Computed values

| formula | space group | system | method | remark | result | observed |
|---|---|---|---|---|---|---|
| β-quartz silicon(IV) oxide | - | - | BKS (force field) | doubtful | energy relative to the C2/c phase 25.93 meV/atom | - |
| Co1 Fe1 | R-3m, rhombohedral | - | PBEsol | - | net spin moment 1.93 μB/atom | Co1 Fe1 (CuZn type, Pm-3m): saturation moment per atom 2.35 μB (0 K, ordered state) |
| Ni3 Si2 | P-6m2, hexagonal | - | PBEsol | - | DOS within ~0.2 eV of EF 0.426 states/eV per atom | - |
| ordered AlP0.25As0.75 | Pmm2, orthorhombic | (001) in-plane biaxial strain of +3% | LDA | - | me* 0.35 m₀ | - |
| CuPt-ordered GaP0.5As0.5 | R3m, rhombohedral | - | GW (G0W0 from PBE) | - | computed band gap 1.53 eV | GaP0.5As0.5 (alloy, F-43m): band gap 2.0 eV (300 K) |
| MgZnO2 | Pmn21 | +1% biaxial strain in the (001) plane | HSE06@PBE | - | computed smallest valence-to-conduction band gap at the same k-point 3.504 eV | MgZnO2 (alloy, P63mc): band gap 4.5 eV (film) |
| NbW3CN3 | P3m1 | - | PET-OMat-S (machine-learned potential) | - | Hill shear modulus 164.6 GPa; Young's modulus E in the Hill approximation 425.9 GPa; elastic stiffness c11 604.1 GPa; elastic stiffness c12 197.8 GPa; elastic stiffness c13 209.3 GPa; elastic stiffness c33 657.4 GPa | - |
| indium(II) telluride | - | 2D sheet | HSE06@PBE | - | computed smallest valence-to-conduction band gap at the same k-point 2.337 eV | - |
| Pb2 S6 Sn1 Ti1 | Amm2, orthorhombic | - | PBE | - | computed band gap 1.04 eV | - |
| As1 Cd2 Cl1 | R3m, rhombohedral | (0001) in-plane biaxial strain of +2.4% | CHGNet 0.3.0+D3(BJ) (machine-learned potential) | doubtful: it relaxed to a cell whose proportions differ from the given one's by over 8% | strain energy per atom 6.038 meV/atom; direction-averaged in-plane stress σip (positive for tension) 1.532 GPa | - |
| rutile TiO2 | P42/mnm | +1.5% biaxial strain in the (100) plane | PBEsol | - | cell volume per atom 10.5 Å³ per atom | unstrained TiO2 (P42/mnm): volume 10.40 Å³/atom (diffraction) |
| pentafluorophosphorane | P6_3/mmc, hexagonal | shear strain of +6.75% between the [1-100] and [0001] directions | HSE06@PBE | - | computed band gap 10.09 eV | - |
| Li2 Pb1 Sn1 | P4/mmm, tetragonal | -1.5% [110] uniaxial strain | PBE | - | longitudinal stress in uniaxial tension (+) or compression (−) -0.666 GPa | - |
| Al1 Ga3 In2 N6 | Cm, monoclinic | - | LDA | - | me* 0.13 m₀ | - |
| B2 C6 K1 | Amm2, orthorhombic | +0.5% [010] uniaxial strain | SevenNet-0 (machine-learned potential) | - | strain energy per atom 0.336 meV/atom; longitudinal stress in uniaxial tension (+) or compression (−) 1.538 GPa | - |
| Bi1 La4 Sb1 | Cmmm, orthorhombic | - | r2SCAN+SOC | - | DOS within ~0.4 eV of EF 1.043 states/eV per atom | - |
| Al4 Be5 Fe2 | C2/m, monoclinic | - | rSCAN | - | computed band gap 0.00 eV | - |
| rock-salt SnSe | Fm-3m | on the lattice of PbSe | PET-MAD-S 1.6 (machine-learned potential) | - | Hill shear modulus 22.36 GPa; Young's modulus E in the Hill approximation 55.55 GPa; elastic stiffness c11 81.37 GPa; elastic stiffness c12 13.25 GPa; elastic stiffness c44 16.76 GPa; Poisson's ratio (Voigt–Reuss–Hill average) 0.242 | unstrained SnSe (Pnma): shear modulus 9.7 GPa (ultrasonic pulse echo), Poisson's ratio 0.37 (ultrasonic pulse echo); unstrained SnSe (α, Pnma): Young's modulus 39 GPa |
| BST 50/50 | Cm, monoclinic | (001) in-plane biaxial strain of -2% | PBEsol | - | strain energy per atom 6.639 meV/atom; direction-averaged in-plane stress σip (positive for tension) -5.184 GPa | - |
| YNbO4 | P21/c | +1.2% biaxial strain in the (001) plane | r²SCAN | - | distance from yttrium to the furthest atom in its first coordination sphere 2.357 Å; out-of-plane strain normal to (001) -0.953 % | - |
| ordered Si0.5Sn0.5 | R3m, rhombohedral | shear strain of +3.6% between the [1-100] and [11-20] directions | AM05 | - | DOS within ~0.2 eV of EF 0.097 states/eV per atom | - |
| BeGeAs2 | R3m | on the lattice of BeSnAs2 | PBEsol+D3(BJ) | - | computed band gap 0.00 eV | - |
| GeTiO4 | P312 | -1% biaxial strain in the (0001) plane | PBEsol | - | strain energy per atom 0.605 meV/atom; direction-averaged in-plane stress σip (positive for tension) -0.208 GPa | - |
| CoRhAl2 | P4/mmm | on the lattice of RuRhAl2 | PBEsol | - | net spin moment 0.00 μB/atom | - |